DFT results

1. orthorhombic NiSO₄ (Cmcm): PBEsol a 5.144 Å, lattice constant b 7.836 Å, unit cell dimension c 6.251 Å [observed: a = 5.155, b = 7.842, c = 6.338 Å (diffraction, on the paper's own axes)]
2. Cs3Nb2AsSe11 (Cc): revPBE a 16.005 Å, lattice constant b 15.077 Å, unit cell dimension c 10.880 Å, lattice parameter β 95.51 deg
3. skutterudite RhAs₃: HSE06 a 8.455 Å [observed: a = 8.443 Å (skutterudite, 298 K)]
4. Cs2NaBiCl6 (Fm-3m): rev-vdW-DF2 a 10.836 Å [observed: a = 10.839 Å (cubic double perovskite, single crystal, 300 K, X-ray diffraction)]